crystal, space group, case, theory, remark, net spin moment [Bohr magnetons per atom], measured
Co2 Fe4 Ni1 Pd1, "P4mm, No. 99", -, PBEsol, -, 1.92, -
Ge1 Ir3 Mn2, "P63/mmc, No. 194", -, HSE12s, not the ground state, 1.40, -
LiCa2RuO6, I4/m, +0.8% uniaxial strain along [110], PBEsol, -, 0.07, -
Al1 In2 O6 Ru1, "R-3, No. 148", -, PBEsol, -, 0.10, -
Al1 Fe5, "C2/m, No. 12", FM state, TASK, -, 2.13, -
Au1 Co2 Cu1 Pt4, "P4mm, No. 99", "biaxial ε∥ = -1.5%, (110) plane", PBEsol, -, 0.62, -
Cd4 Mn1 Se4 Te1, "I-4, No. 82", -, PBEsol+U, -, 0.50, -
VTe2, R3m, -, LDA (VWN), "doubtful: differences from other cells or methods may come from unequal k-meshes, smearings or other settings", 0.21, -
UPSe, P4/nmm, -, HSE06, -, 0.73, "UPSe (I4/mmm): saturation moment per atom 0.3433 μB (5 K, spontaneous moment from easy-axis magnetisation)"
C1 Cd1 Cr2, "Cm, No. 8", UUD spin structure, LDA, doubtful, 0.00, -
Ba1 Ca2 Cu1 O8 Si2, "P-3m1, No. 164", -, BLYP, "doubtful: the run may have ended in a false, metastable or unconverged electronic or spin state", 0.00, -
Al2 Ru7, "P-3m1, No. 164", -, optB88-vdW+SOC, -, 0.16, -
Ba2 Mn1 O8 P2, "C2/m, No. 12", "biaxial ε∥ = +0.8%, (001) plane", HISS, -, 0.38, -
Cs3 Fe1 O4, "I4/mmm, No. 139", -, r²SCAN, -, 0.62, -
rocksalt nickel monoxide, -, AFM stacking of FM (001) layers, LDA, -, 0.00, -
Cr3 N1 Pt1, "P-4m2, No. 115", -, optB88-vdW, -, 0.00, -
tetragonal La2CoO4, I4/mmm, -, MS1, "doubtful: the run may have ended in a false, metastable or unconverged electronic or spin state", 0.14, -
Mn2 Se6 Ti1, "P-3m1, No. 164", in the TiMn2S6 lattice, HSE06, -, 0.68, -
sigma-nickel diphosphate, -, -, HSE06, not the ground state, 0.36, -
NpSi2, C2/c, +2% biaxial strain in the (010) plane, PBEsol, -, 0.00, -
diiron silicide, "P-3m1, No. 164", [0001] axis strained uniaxially by +1.6%, PBEsol, -, 0.67, -
Ni5 Pd4 Pt1, "C2/m, No. 12", -, r²SCAN, -, 0.58, -
Fe5 Pb1, "Cmmm, No. 65", -, r²SCAN, -, 2.19, -
N3 Nb1 V1 Zr1, "Imm2, No. 44", "biaxial ε∥ = -1.6%, (001) plane", rSCAN, -, 0.26, -
Fe1 Na2 O4 Tl1, "P2/m, No. 10", -, PBEsol, -, 0.00, -
Ni1 Sn2 U1, "P4/nmm, No. 129", -, AM05, not the ground state, 0.34, -
Cr1 N4 Nb1 V2, "Cmmm, No. 65", -, optB88-vdW, -, 0.13, -
Co2 Pd2 Pt3, "C2/m, No. 12", FM state, r²SCAN, -, 0.82, -
C1 Cr1 N2 V2, "I4/mmm, No. 139", -, HSE06, not the ground state; doubtful, 0.10, -
Cl1 Fe1 O4 W1, "Pmmn, No. 59", uudd state, r2SCAN+rVV10, -, 0.00, -
Heusler-type trimanganese silicide, -, "under biaxial strain of +1% in the (001) plane, other dimensions fixed", MS-PBEl, -, 0.75, -
Co3 La2 Mn1 P4, "P-4m2, No. 115", in the La2MnIr3P4 lattice, HSE06, -, 0.62, -